zinc-blende ZnS (-0.5% uniaxial strain along [111]) was studied in GW (G0W0 from PBE), where its calculated energy gap equals 3.4 eV. In experiments on unstrained ZnS (zincblende, F-43m), the band gap is 3.7 eV (300 K).
ThCr2Si2-type LaIr<sub>2</sub>Si<sub>2</sub> was studied in revPBE, where its calculated energy gap equals 0.0 eV. Measurements on LaIr2Si2 (P4/nmm) find a band gap of 0 eV (a metal, no gap).
Within HSE06@PBE, delafossite silver indium oxide (R-3m, No. 166) is found to have a calculated energy gap of 1.6 eV. In experiments on AgInO2 (R-3m), the band gap is 2.05 eV (3-layer polytype, powder, diffuse reflectance).
CuAl5 (P4/mmm) was studied in WC, where its calculated energy gap equals 0.0 eV.
Within B3LYP, rutile magnesium difluoride (P4<sub>2</sub>/mnm, No. 136) is found to have a calculated energy gap of 9.6 eV. When it is measured, the band gap is 12.0 eV.
Within PBEsol, B1 lead(II) selenide is found to have a calculated energy gap of 0.2 eV. Experimentally, it has a band gap of 0.27 eV (halite).
Within PBEsol, WTaAl<sub>2</sub> (P4/mmm, No. 123) is found to have a calculated energy gap of 0.0 eV.
AlBP<sub>2</sub> (P-4m2, No. 115) was studied in LDA, where its calculated energy gap equals 0.5 eV.
Cr3Si-type Nb<sub>3</sub>Sb (-3.6% uniaxial strain along [001]) was studied in vdW-DF2, where its calculated energy gap equals 0.0 eV. As measured, unstrained Nb3Sb (A15, Pm-3n) has a band gap of 0 eV (a metal, no gap).
Al<sub>3</sub>PSb<sub>2</sub> (I-4m2, No. 119) (+1.12% shear strain between [001] and [100]) was studied in PBEsol, where its calculated energy gap equals 0.8 eV.
B1 barium sulphide (-1.6% biaxial strain in the (110) plane) was studied in HSE06, where its calculated energy gap equals 3.0 eV. As measured, unstrained BaS (rock salt, Fm-3m) has a band gap of 3.8 eV.
Within WC, titanium monoarsenide (TiAs) (P6<sub>3</sub>/mmc, No. 194) (on the lattice of TiS) is found to have a calculated energy gap of 0.0 eV.
NiCuAl2 (P4/mmm) was studied in WC, where its calculated energy gap equals 0.0 eV.
LiC (Immm) was studied in GW (G0W0 from PBE), where its calculated energy gap equals 5.4 eV.
hexagonal dilithium peroxide (P6<sub>3</sub>/mmc, No. 194) was studied in GW (G0W0 from PBE), where its calculated energy gap equals 5.3 eV. Experimentally, LiO (P63/mmc) has an optical gap of 3.0 eV (powder, 295 K, UV/Vis diffuse reflectance).
alpha-GeTe (R3m) (-1% biaxial strain in the (0001) plane) was studied in HSE06, where its calculated energy gap equals 0.5 eV. Experiment gives unstrained GeTe (R3m) an optical gap of 0.5 eV.